Computed values

rhombohedral SnIrF₆ (R-3, rhombohedral) by DFT-r2SCAN → ΔH_f -1.93 eV atom⁻¹
cubic W₃Ir (Pm-3n, cubic) by SOGGA → N(E) within ~0.2 eV of E_F 0.989 states/eV per atom, Hill shear modulus 151.9 GPa, E_Hill 397.9 GPa, second-order elastic constant C11 672.7 GPa, second-order elastic constant C12 186.7 GPa, second-order elastic constant C44 109.8 GPa
cubic MgO₂ (Pa-3, cubic) by DFT-r2SCAN → theoretical minimum direct energy gap 4.717 eV [measured: MgO2 (Pa-3): optical gap 4.41 eV (nanostructure, UV-Vis absorption)]
velikite (Cu₂HgSnS₄), -1% isotropic strain within the (001) plane by r2SCAN-L → volume 21.5 Å3/atom
hexagonal Mg₂ZnBN₃ (P6₃/mmc, hexagonal) by DFT-PBEsol → second-order elastic constant C33 252.6 GPa, second-order elastic constant C44 21.96 GPa, Poisson's ratio ν_H in the Hill approximation 0.348, longitudinal sound speed in the polycrystalline material 7.191 km s⁻¹, polycrystalline shear wave velocity 3.472 km s⁻¹, Debye temperature from elastic constants 506.5 K
Mg2ZnP2 (Ibam) by DFT-HSE06 → theoretical minimum direct energy gap 0.483 eV
Mg2Cd3AgCu2 (C222) by DFT-r2SCAN → N(E) within ~0.2 eV of E_F 0.216 states/eV per atom
rhombohedral Ga₃Al₂N₄P (R3m, rhombohedral) by vdW-DF2 → N(E) within ~0.2 eV of E_F 0.057 states/eV per atom